Calculations on YZr3O (Pm-3m) with r²SCAN yield a volume of 19.8 Å³ per atom.
Calculations on Fe6GeSi (P4/mmm) with r²SCAN yield a volume of 11.6 Å³ per atom.
With r2SCAN+rVV10, we obtain for In2TeSe2 (Cc) a volume of 31.1 Å³ per atom.
Calculations on In32RhS31 (No. 1) with r²SCAN yield a volume of 24.6 Å³ per atom.
With r²SCAN, we obtain for TiRuAs (No. 46) a volume of 14.8 Å³ per atom.
With r²SCAN, we obtain for Sr3Bi2O (No. 63) a volume of 31.1 Å³ per atom.
Calculations on Sc2VC2 (No. 15) with r²SCAN yield a volume of 13.6 Å³ per atom.
Calculations on AgInGeSe4 (No. 82) with r2SCAN+rVV10 yield a volume of 25.9 Å³ per atom.
With r²SCAN, we obtain for TiNb4Mo3 (No. 47) a volume of 16.8 Å³ per atom.
Calculations on ZnSiN2 (zinc silicon nitride) (No. 26) with r²SCAN yield a volume of 10.2 Å³ per atom.
Calculations on LiAu3Ga (P21/m) with r²SCAN yield a volume of 16.9 Å³ per atom.
Calculations on As2Te3O11 (No. 2) with r2SCAN+rVV10 yield a volume of 14.5 Å³ per atom.
Calculations on Sc2TiO5 (No. 36) with r²SCAN yield a volume of 12.5 Å³ per atom.
In the lab, GeTe (Fm-3m) shows a volume of 27.27 Å³/atom (diffraction). With r²SCAN, we obtain for α-germanium monotelluride (No. 160) a volume of 27.9 Å³ per atom.
Calculations on Sr3Ir2Sn2 (No. 57) with r²SCAN yield a volume of 27.0 Å³ per atom.
With r²SCAN, we obtain for LaZnSbO (No. 129) a volume of 21.4 Å³ per atom.